Task: estimate the Boltzmann equation in r²SCAN result for B8 aluminum arsenide (remark: without scattering by electrons; metallic, and in good metals electrons carry most of the heat; the lattice part leaves out scattering by electrons, so may be too high).
Answer: electronic thermal conductivity by Wiedemann Franz at 300 K (r2SCAN) 19.00 W/(m K), ratio of the best direction's lattice thermal conductivity to the worst's at 300 K by the Boltzmann equation in r2SCAN 1.51, lattice thermal conductivity in its worst direction at 300 K by the Boltzmann equation in r2SCAN 3.94 W/(m K) and mean lattice thermal conductivity in r2SCAN at 300 K 4.6 W/(m K)
Measurements on AlAs (F-43m) find a thermal conductivity of 98 W/(m K) (300 K).